According to optB88-vdW, a film with its surfaces parallel to the (010) planes of CoFe (about 10 Å thick ({110} on the underlying cubic axes)) has a calculated electronic band gap of 0.00 eV.
Measurements on bulk AlPO4 (phase not stated) find an optical gap of 8.1 eV. According to HSE06@PBE, the (100) surface of AlPO4 [I-4] (5.1 Å film) has a calculated electronic band gap of 7.57 eV.
At the rev-vdW-DF2 level, a two-dimensional structure of Ge2SeTe [P21/m] (1 layer) shows a calculated electronic band gap of 0.60 eV.
In experiments on bulk InSn (phase not stated), the band gap is 0 eV (a metal, no gap). At the revPBE level, a (10-10) slab of InSn [P63/mmc] (8.0 Å film) shows a calculated electronic band gap of 0.00 eV.
According to r²SCAN+rVV10, the (11-20) surface of SnGe2SSe2 [P3m1] (5.9 Å film) has a calculated electronic band gap of 0.54 eV.
Measurements on bulk GeO2 (hexagonal, quartz type, P3121) find a band gap of 6.6 eV. At the GGA-PBE level, a (0001) slab of alpha-quartz GeO2 (5.6 Å film) shows a calculated electronic band gap of 2.21 eV.
In the lab, GeSe (Pnma) shows a band gap of 1.26 eV (nanostructure, 4 layers, diffuse reflectance). At the LDA level, a sheet of alpha-GeSe [Pnma] (3 layers) shows a calculated electronic band gap of 0.85 eV.
According to GGA-PBEsol, a (110) slab of W2MoSi6 [Fmmm] (3.9 Å film) has a calculated electronic band gap of 0.00 eV.
At the WC level, LiH [Fm-3m] shows a calculated electronic band gap of 2.82 eV.
At the LDA level, a (001) slab of Co2Ni3 [Immm] (6.1 Å film) shows a calculated electronic band gap of 0.00 eV.
At the GGA-PBEsol level, a (010) slab of TiGeSi [C2/c] (16.7 Å film) shows a calculated electronic band gap of 0.00 eV.
At the GW (G0W0 from PBE) level, NaLiH2 [P4/mmm] shows a calculated electronic band gap of 5.62 eV.